Computed values

Compound  Symmetry  Case  experimental value  Theory  Remark  Atomic volume [Å^3/atom]
ScInGa2O6  P-3m1  -  -  PBEsol  -  11.4
SnO2  P41212  at 6 GPa  SnO2 (P42/mnm) at ambient pressure: volume = 11.97 Å³/atom (diffraction)  PBEsol  -  12.2
beta-Ga$_2$O$_3$  -  +3% uniaxial strain along [010]  unstrained Ga2O3 (C2/m): volume = 10.44 Å³/atom (273 K, diffraction)  PET-OMAD-S (machine-learned potential)  -  10.7
HfO$_6$RuSr$_2$  C2/m  -2% biaxial strain in the (001) plane  -  MACE-MPA-0 (machine-learned potential)  -  13.0
ordered Ba$_{0.5}$Sr$_{0.5}$PtO$_3$  P-6m2  at 2.5 GPa  -  MACE-MPA-0+D3(BJ) (machine-learned potential)  -  14.5
PbS$_4$Si  I-4  at 3 GPa  -  rev-vdW-DF2  -  23.1
CrO$_4$V  P-42$_1$m  -1.2% biaxial strain in the (100) plane  unstrained CrO4V (Cmcm): volume = 11.38 Å³/atom (diffraction)  PET-OMat-S (machine-learned potential)  -  10.2
Ni$_5$PtSi$_3$  Amm2  +1.2% biaxial strain in the (001) plane  -  PET-OMat-S (machine-learned potential)  doubtful: it relaxed to a cell whose proportions differ from the given one's by over 8%  12.1
HfN$_3$TiZr  C2/m  -0.5% biaxial strain in the (001) plane  -  PBEsol  -  10.8
D022 GaMn$_3$  -  +2% uniaxial strain along [100]  -  PET-OMat-S (machine-learned potential)  -  12.5
C$_2$Nb$_2$TaV  Cm  +2.4% uniaxial strain along [100]  -  PBE  -  13.5
hcp Ru  -  -  volume = 13.57 Å³/atom (diffraction)  SevenNet-l3i5 (machine-learned potential)  -  13.9
ScAgO2  R3m  -  -  SevenNet-l3i5+D3(BJ) (machine-learned potential)  -  13.2
La$_2$O$_6$PtSi  P4/mmm  -  -  PBE  -  12.6
HfMgZr$_2$  Pmm2  at 2 GPa  -  PET-MAD-S 1.6 (machine-learned potential)  -  21.9
ordered Ge$_{1.5}$Si$_{1.5}$N$_4$  Imm2  -  -  PBEsol  -  9.3
ordered Pd$_2$Ge$_{0.5}$Si$_{0.5}$  Pmn2$_1$  -  -  SevenNet-0 (machine-learned potential)  -  15.0
Au$_3$Ba$_2$O$_8$Sb$_3$  R32  -  -  PBE  -  16.7
Co$_4$GdMg  F-43m  -  -  PBEsol  not the ground state  13.8
smithsonite (CO$_3$Zn)  R-3c  +1.6% biaxial strain in the (0001) plane  unstrained CO3Zn (R-3c): volume = 9.39 Å³/atom (diffraction)  PBEsol  -  9.5
CoCu7In4  P-3m1  -  -  AM05  -  14.3
Ag2CuSn  Pmn21  -  -  PBEsol  -  16.8
Ca2SnTiO6  P4/mmm  -  -  SevenNet-0 (machine-learned potential)  -  12.6
O$_8$TiV$_3$  P2/m  -  -  CHGNet 0.3.0 (machine-learned potential)  -  10.4